DFT results

Calculations on magnesium metaborate (MgB2O4) (Cmce) with HSE yield a calculated direct band gap of 7.50 eV.
Calculations on VMo(210) (Pm-3m) with r²SCAN yield an E_surf of 3.17 J/m2.
With r2SCAN+rVV10, we obtain for Ni17Ge4Se4 (P4mm) (remark: the magnetic order is undecided) a magnetic moment of 0.03 Bohr magnetons per atom.
Calculations on Al2VSi2O8 (P-3) with r2SCAN+U yield a modulus of elasticity in shear of 59 GPa and an elastic modulus of 154 GPa.
With r²SCAN, we obtain for W2SiO6 (Pnma) a magnetic moment of 0.00 Bohr magnetons per atom.
With r²SCAN, we obtain for Ba3O2(O2) (C2/m) a mean atomic volume of 19.3 A^3/atom.
Calculations on Ni9Ge (P4/m) with r²SCAN yield a calculated Eg of 0.00 eV.
With r²SCAN, we obtain for BiTi11N11 (P4/nmm) a mean atomic volume of 10.8 A^3/atom.
With r2SCANh, we obtain for o-lithium tetrahydridoborate a mean atomic volume of 8.6 A^3/atom.
With r²SCAN, we obtain for V5Ge3 (P4/mmm) a formation energy of -0.15 eV atom⁻¹. In experiments on V5Ge3 (tetragonal, I4/mcm), the formation enthalpy is -331.8 kJ/mol (298 K).
With r2SCAN, contact part, we obtain for FePtIrTe5 (P3m1) (element: Fe) a Fe contact hyperfine field Bc of 7.1 T.
Calculations on Cs7(CN)Br6 (R3) with r2SCANh yield a magnetic moment of 0.00 Bohr magnetons per atom.
Calculations on Ta4Mn5CoAl2 (C2/m) with r²SCAN yield an E(lowest collinear) − E(noncollinear) of 0.0 meV per magnetic atom, an energy gain of noncollinear order at fixed geometry of 0.0 meV per magnetic atom, a noncoplanar stabilization energy relative to the most stable coplanar or collinear spin configuration of 0.0 meV per magnetic atom, an energy lowering from the trial's own spin structure to the most stable one found, whether collinear or non-collinear of 0.0 meV per magnetic atom, a net magnetization per magnetic atom after relaxation of the spin directions of 0.52 Bohr magnetons and a magnetisation with non-collinear order allowed of 0.21 T.
Calculations on Ca2CuTeO6 (P2_1/c) with r²SCAN (remark: not an altermagnet) yield a transport spin polarization for the optimal current direction of 0.00 %, a maximum altermagnetic spin splitting of 0.00 eV and a mean altermagnetic band splitting of 0.000 eV.
Calculations on SnGe2 (Imm2) with r²SCAN yield a mean atomic volume of 26.7 A^3/atom.
With r²SCAN, we obtain for Ba3Sn2 (P4_32_12) a formation energy of -0.80 eV atom⁻¹.
With r²SCAN, we obtain for Lu2Ta3ReRu9Sn5(118) (I-4m2) an E_surf of 2.25 J/m2.
With PBEsol with spin-orbit coupling, we obtain for LiHgInSb2 (R3m) a signed inversion gap at the PBEsol level (positive if normal, negative if inverted) of -0.24 eV.
With r2SCAN+rVV10, we obtain for CuMnOSe (Pmmn) a theoretical density of 6.01 g/cc, a signed distance to the hull of all other phases (positive above) of 61 meV per atom, an atomisation energy per atom of 4.36 eV atom⁻¹ and an electronic density of states at the Fermi level N(EF) of 0.39 per eV per atom.
Calculations on V2Au3P3 (C2/m) with r2SCAN+rVV10 yield a theoretical density of 10.83 g/cc, a signed distance to the hull of all other phases (positive above) of 62 meV per atom, an atomisation energy per atom of 4.43 eV atom⁻¹ and an electronic density of states at the Fermi level N(EF) of 0.25 per eV per atom.
Calculations on Cs4SnGe8 (Cm) with r²SCAN yield a theoretical density of 4.11 g/cc, a signed distance to the hull of all other phases (positive above) of 4 meV per atom and an atomisation energy per atom of 3.06 eV atom⁻¹.
Calculations on Sr2ThSe4 (Pbam) with r²SCAN yield a mean atomic volume of 31.4 A^3/atom.
With r²SCAN, we obtain for magnesium metagermanate (MgGeO3) (C2/m) a mean atomic volume of 10.4 A^3/atom. Experiment gives MgGeO3 (C2/c) a volume of 10.88 Å³/atom (293 K, diffraction).
Calculations on CoSc2ZrO6 (Ibca) with r2SCAN+U yield a max. atomic moment of 2.60 Bohr magnetons, a magnetisation μ0M of 0.00 T and an energy change from FM to the most stable non-FM ordering of -2 meV per magnetic atom.
With r2SCAN+rVV10, we obtain for RuWO4N (P4_2/ncm) a formation energy of -1.60 eV atom⁻¹.
Calculations on CaZn2O3 (Pmn21) with r²SCAN yield a theoretical density of 4.83 g/cc, a signed distance to the hull of all other phases (positive above) of 25 meV per atom and an atomisation energy per atom of 4.40 eV atom⁻¹.
Calculations on ZnMn4O5 (P6_3mc) with r2SCAN+U yield a modulus of elasticity in shear of 28 GPa and an elastic modulus of 78 GPa.
With r²SCAN, we obtain for Rb3K(BF4)4(110) (P-4m2) an E_surf of 0.21 J/m2.
Calculations on CdPb2As2 (R-3m) with r2SCAN+rVV10 yield a compression modulus of 46 GPa.
Calculations on NaLiCuOF2 (P1) with r²SCAN yield a max. atomic moment of 0.63 Bohr magnetons.
Calculations on LiBiCu2Fe4O12 (Immm) with r²SCAN yield a formation energy of -1.32 eV atom⁻¹.
With r2SCAN+rVV10, we obtain for KP3I4 (P2_1/c) a magnetic moment of 0.00 Bohr magnetons per atom.